Computed values

formula & space group & case & experiment & method & result \\
\hline
BiSbSeTe2 & - & sheet & - & PBE & unit cell dimension a 4.284 angstrom; cell parameter along the b axis 7.441 angstrom; ⟨d$_{NN}$⟩ 2.994 angstrom; geometric thickness (center to center of the outermost atoms) 7.205 angstrom; d$_{min}$(Sb–first shell) 2.943 angstrom; maximum distance from Sb to its first-shell neighbors 3.155 angstrom \\
B20 cobalt monosilicide & - & - & C11 345.3 GPa (single crystal, 300 K), C12 131.3 GPa (single crystal, 300 K), C44 115.9 GPa (single crystal, 300 K) & AM05 & Hill-averaged shear modulus G$_{H}$ 137.0 GPa; Hill Young's modulus E$_{H}$ 347.6 GPa; elastic modulus C$_{11}$ 430.9 GPa; elastic modulus C$_{12}$ 160.3 GPa; elastic modulus C$_{44}$ 138.1 GPa; Voigt-Reuss-Hill Poisson ratio ν$_{VRH}$ 0.269 \\
NbO$_{5}$V & Cm & at 4 GPa & - & PBEsol & calculated energy gap 1.5 eV \\
MgSeTe$_{2}$Zn$_{2}$ & Imm2 & - & - & PBEsol & unit cell dimension a 4.253 angstrom; cell parameter along the b axis 4.287 angstrom; cell length c 18.12 angstrom; theoretical density 4.919 g/cm³; ⟨d$_{NN}$⟩ 2.574 angstrom; d$_{min}$(Te–first shell) 2.619 angstrom \\
Co$_{2}$OS & P$\bar{4}$m2 & spins ferromagnetic & - & HSE06 & maximum atom-resolved spin moment 1.000 μ_B \\
ordered Sc$_{0.75}$Al$_{0.25}$N & R$\bar{3}$m & -1.5% uniaxial strain along [11-20] & - & LAK & harmonic mean of the directional hole effective masses 0.432 m_0 \\
Ga$_{6}$Mg$_{4}$Ni$_{5}$ & R3m & - & - & PBE & mean atomic volume 17 Å³/atom \\
GeIr$_{3}$PtSi$_{3}$ & Pm & - & - & PBEsol & ΔE$_{f}$ -0.7 eV per atom \\